r2SCAN run on Mn8Si2B3 (Pmmn), (021) surface finished: surface energy σ = 2.2 J m-2
r2SCAN run on Sc-Zn-In compound Sc2Zn2In (P4/mbm), (301) surface finished: surface energy σ = 1.4 J m-2
r2SCAN run on lead zirconium oxide (PbZrO4) (I4_1/a) finished: E_form = -2.3 eV atom⁻¹
r2SCAN run on zirconium indium nitride (Zr2InN) (R-3m) finished: net spin moment = 0.0 μ_B/atom
r2SCAN+rVV10 run on MgCd2S3 (Cmc21), (100) surface finished: EA (semi-local DFT) = 4.32 eV, VBM depth below vacuum (semi-local functional) = 6.71 eV
RPBE run on Pt2Al3 (P-3m1), (0001) surface, slab: large finished: H adsorption energy (RPBE) = 0.04 eV
HSEsol run on Ag8In8Te15Se (C2) finished: average volume per atom = 32 Å³/atom
r2SCAN run on gadolinium titanium oxide (Gd2TiO5) (Pnma) finished: average volume per atom = 14 Å³/atom
HSE06 run on Pb2MgWO6 (Fm-3m) finished: Nv*K* (electrons, HSE06) = 3.6, HSE06 electron effective mass along the lightest direction = 0.72 m0, effective mass m* of electrons along the axis of largest mass from the HSE06 hybrid functional = 0.72 m0, minimum vertical separation between the two lowest conduction bands near the CBM (HSE06) = 0.00 eV, assured electron complexity factor (HSE06) = 1.9, assured HSE06 electron DOS effective mass = 0.71 m0
the study of a defect (r2SCAN+rVV10, along one configuration coordinate) run on magnesium zinc telluride (MgZn4Te5) (P3m1), arsenic-for-tellurium substitution finished: full width at half maximum of the defect emission at room temperature = 0.36 eV, Huang–Rhys parameter S of the defect center = 13.4
HSE06 run on HgSnF6 (R-3) finished: calculated electronic band gap = 4.5 eV
HSE06 run on cesium gallium phosphide (CsGaP) (Immm) finished: calculated min. direct gap = 1.17 eV
HSEsol run on Ga18O19(AsO4)5(NO3) (P1) finished: net spin moment = 0.0 μ_B/atom
r2SCAN, from the Fermi surface run on YFe3Al2 (Cmmm) finished: ⟨ħω_p⟩ = 4.43 eV
r2SCAN+rVV10 run on ZnHfB4C16N16 (P-3m1) finished: shear modulus of elasticity = 8 GPa, elastic modulus (E) = 22 GPa
HSE06 run on BaAs2O6 (C2/c) finished: net spin moment = 0.0 μ_B/atom
DD-RSH-CAM with spin-orbit coupling run on Ba4Sn3O10 (Cmce) finished: calculated DD-RSH-CAM minimum direct gap minus fundamental gap = 0.00 eV
r2SCAN run on zirconium aluminum carbide (ZrAl4C4) (P-3m1) finished: E_form = -0.4 eV atom⁻¹
r2SCAN+rVV10 run on sulvanite-type Cu3TaSe4 (P-43m) finished: shear modulus of elasticity = 26 GPa, elastic modulus (E) = 64 GPa
r2SCAN run on aluminum germanide (Al5Ge) (Cmmm), (101) surface finished: work function = 4.2 eV
r2SCAN+rVV10 run on InAsTe3 (P3m1) finished: average volume per atom = 30 Å³/atom
r2SCAN run on Sc7Hf16VN16 (Fmmm), no spin finished: average volume per atom = 14 Å³/atom
r2SCAN run on LiMg6In8RuF40 (P-1) (remark: the magnetic order is undecided) finished: net spin moment = 0.0 μ_B/atom
r2SCAN+rVV10 run on cadmium indium selenide (Cd5In2Se8) (I-4m2) finished: incompressibility = 42 GPa
r2SCAN+rVV10 run on strontium gallium germanide (Sr3GaGe3) (Imm2) finished: average surface energy γ_avg of the Wulff particle = 0.66 J m-2, Wulff area fraction of the main facet family = 63 %, flatness of the minimum-surface-energy crystal shape = 1.2, crystal elongation from the Wulff construction = 1.17, sphericity of the Wulff shape = 0.88, nanoparticle formation energy (size 5 nm) = -0.532 eV atom⁻¹
r2SCAN run on Nb-Mo compound Nb5Mo (P4/mmm) finished: shear modulus of elasticity = 37 GPa, elastic modulus (E) = 105 GPa
r2SCAN run on La2SbH3 (C2/m) finished: shear modulus of elasticity = 34 GPa, elastic modulus (E) = 87 GPa
r2SCAN run on Mg4TeO7 (F-43m), (111) surface (remark: may be polar) finished: surface energy σ = 1.0 J m-2
r2SCAN+rVV10 run on Ag2GeS3 (Cmc2_1) finished: calculated electronic band gap = 0.9 eV; vs observed: optical gap 2.04 eV (extrapolated as for an indirect gap, at an unstated temperature, by diffuse reflectance, on a polycrystalline sample)
r2SCAN run on zirconium niobium oxide (Zr3NbO) (Pm-3m) finished: net spin moment = 0.0 μ_B/atom
r2SCAN+rVV10 run on Sc7SbS5 (Cmcm) finished: theoretical density = 4.03 g/cc, E_hull (compound itself excluded from the hull) = 16 meV per atom, E_coh per atom = 5.53 eV atom⁻¹, density of states at the Fermi energy = 0.64 per eV per atom
r2SCAN+rVV10 run on SiC6P2H18Cl4 (P2_1/c) finished: average volume per atom = 11 Å³/atom; vs observed: volume 11.17 Å³/atom (120 K, diffraction)